cesium silver indium chloride double perovskite (Fm3̄m, No. 225), structure relaxed with r2SCAN+rVV10 by r²SCANh → calculated band gap 2.3 eV
bismuth selenoiodide (Pnma, No. 62), structure relaxed with r2SCAN+rVV10 by r²SCAN0 → calculated least direct gap 3.03 eV [measured: BiSeI (Pnma): smallest direct gap 1.39 eV (film, room-temperature photoluminescence peak)]
barium zinc oxysulfide (Cmcm, No. 63) by revPBE → volume 21 Å³ per atom [measured: volume 19.47 Å³/atom (240 K, diffraction)]
spinel zinc manganite by PBE+D3 → volume 11 Å³ per atom [measured: volume 10.80 Å³/atom (diffraction)]
NbAu₂ (P6/mmm, No. 191) by optB86b-vdW → volume 17 Å³ per atom [measured: volume 16.89 Å³/atom (diffraction)]
scheelite-type CaMoO4 (I41/a) by RPBE → highest phonon at Γ with LO-TO splitting 871 cm⁻¹
hexagonal Mn₅Si₃ (P6₃/mcm, No. 193) by PBE0 → volume 13 Å³ per atom [measured: volume 12.44 Å³/atom (diffraction)]
scheelite-type BaWO4 (I41/a) by BEEF-vdW → lattice constant a 5.717 Å, lattice constant c 13.019 Å [measured: a = 5.64, c = 12.7 Å (tetragonal)]